At the HSE12 level, orthorhombic Ca3YLu2Ni6 in Cmmm, #65 shows a volume of 19.4 Å³ per atom.
At the r2SCAN+rVV10 level, trigonal CdTiTeO6 in P312, #149 shows a calculated band gap of 2.60 eV.
At the PBEsol level, tetragonal Au5SiP in P4/mmm, #123 shows a bulk modulus of 138 GPa.
According to BEEF-vdW, orthorhombic SrO2 in Immm, #71 has an energy relative to the C2/c structure of 12.26 meV/atom.
Measurements on NaN3 (R-3m) find a = 3.646, c = 15.214 Å (F5_1, trigonal) and a density of 1.846 g/cm³ (F5_1, trigonal). At the PBEsol level, rhombohedral NaN3 shows a lattice constant a of 3.642 Å, a lattice constant c of 15.24 Å, a density of 1.850 g/cm³, a mean distance to the nearest neighbour of 1.510 Å and a mean distance from Na to its 6 nearest neighbours of 2.505 Å.
In the lab, HfGe (Pnma) shows a resistivity of 160 μΩ cm (polycrystal, 293 K, four-probe). According to r2SCAN, HfGe in Fm-3m (remark: doubtful: two programs disagree under PBEsol) has a resistivity at 300 K of 24.4 μΩ cm.
According to PBEsol, rhombohedral NaH3N3C3O3Cl in R3m, #160 has a volume of 13.8 Å³ per atom.
At the HSE06 level, rhombohedral BeZn4S3Te2 in R3m, #160 (+1% (10-10) biaxial strain) shows a volume of 22.5 Å³ per atom.
At the r2SCAN level, orthorhombic Ga2AlN3 in C222_1, #20 shows an energy of formation of -0.97 eV per atom.
At the r2SCAN level, monoclinic In5GaAs2P2Sb2 in C2, #5 shows an energy of formation of -0.30 eV per atom.
In experiments on unstrained Al2O3 (corundum, R-3c), the highest zone-centre phonon is 751 cm⁻¹ (ceramic, Raman backscattering). According to r2SCAN, θ-Al2O3 in C2/m (-1% biaxial strain in the (001) plane) (remark: without LO-TO splitting) has a top optical phonon of 848 cm⁻¹.
According to r2SCAN, rhombohedral GaAl4Sb3As2 in R3m, #160 (remark: without LO-TO splitting) has a top optical phonon of 367 cm⁻¹.
According to r2SCAN, MgScHf in P4/nmm has a resistivity at 300 K of 39.5 μΩ cm.
At the PBEsol level, orthorhombic Cd2ZrO4 in Pbam, #55 (constrained to the Ca2ZrO4 lattice) shows a lowest optical phonon at the zone centre (negative if imaginary) of 61.23 cm⁻¹, a mean electronic relative permittivity of 5.531 and a long-wavelength refractive index (mean over directions) of 2.352.
According to r2SCAN, rhombohedral BeZn4SSe4 in R3m, #160 (constrained to the BeCd4SSe4 lattice) has a calculated smallest direct gap of 1.363 eV.
At the PBEsol level, orthorhombic ZnHgS2 in Pmn2_1, #31 (+1.5% (001) biaxial strain) shows a calculated smallest direct gap of 0.517 eV.
At the r2SCAN+D3(BJ) level, RuO4 in I-42m (remark: without LO-TO splitting) shows a top optical phonon of 966 cm⁻¹.
According to LDA (VWN), triclinic VMoNi10 in P-1, #2 has a density of states within about 0.4 eV of the Fermi level of 1.066 states/eV per atom.
When TiSi2 (Fddd) is measured, a = 4.8, b = 8.268, c = 8.552 Å (diffraction, on the paper's own axes). When unstrained TiSi2 (orthorhombic, Fddd) is measured, the density is 3.9 g/cm³. At the r2SCAN level, C54-TiSi2 (+2% (010) biaxial strain) shows a lattice constant a of 4.877 Å, a lattice constant b of 8.211 Å, a lattice constant c of 8.688 Å, a density of 3.972 g/cm³, a mean distance to the nearest neighbour of 2.574 Å and a shortest distance from Ti to its first shell of neighbours of 2.593 Å.
According to PET-OMAD-S (machine-learned potential), AuCuSc2O4 in P-6m2 (at 4 GPa) has a lowest optical phonon at the zone centre (negative if imaginary) of 32.71 cm⁻¹.
According to r2SCAN, tetragonal LiAgIn2S4 in I-4, #82 has a volume of 23.7 Å³ per atom.
At the PBEsol level, tetragonal GdSnAl3 in I4mm, #107 (constrained to the GdGaAl3 lattice) shows a calculated band gap of 0.00 eV.
At the SevenNet-0 (machine-learned potential) level, hexagonal MgNi2In in P6_3/mmc, #194 shows a bulk modulus of 102 GPa.
At the HSE06 level, cubic Na3TeF in Pm-3m, #221 (-2.4% (001) biaxial strain) shows a calculated smallest direct gap of 3.498 eV, an energy relative to the unstrained cell of 5.465 meV/atom and a mean in-plane stress, positive in tension of -1.864 GPa.
According to rev-vdW-DF2, tetragonal TaNiIr2 in I-4m2, #119 has a volume of 14.2 Å³ per atom.
According to LDA, HgZn2S2Se in Cm has a volume of 21.5 Å³ per atom.
At the r2SCAN level, tetragonal Al4C2SSe in I-4, #82 (+5.4% [100]/[001] shear strain) shows a calculated smallest direct gap of 1.698 eV.
Experiment gives unstrained Cs2AgBiCl6 (cubic double perovskite, Fm-3m) a band gap of 2.77 eV (powder, optical absorption). At the PBEsol level, Cs2AgBiCl6 double perovskite in Fm-3m (-2.4% biaxial strain in the (001) plane) shows a calculated band gap of 1.41 eV.
At the HSEsol level, rhombohedral V6WO12 in R-3, #148 (remark: doubtful) shows a calculated band gap of 1.54 eV.
According to SevenNet-0 (machine-learned potential), rhombohedral In5AlP6 in R3, #146 has an energy of formation of -0.28 eV per atom.
At the MS-PBEl level, rhombohedral CdGaSbSe in R3m, #160 (-3% (0001) biaxial strain) shows an energy relative to the unstrained cell of 16.39 meV/atom and a mean in-plane stress, positive in tension of -3.106 GPa.
At the HSE06 level, rhombohedral Al5N3P2 in R3m, #160 shows a volume of 13.9 Å³ per atom.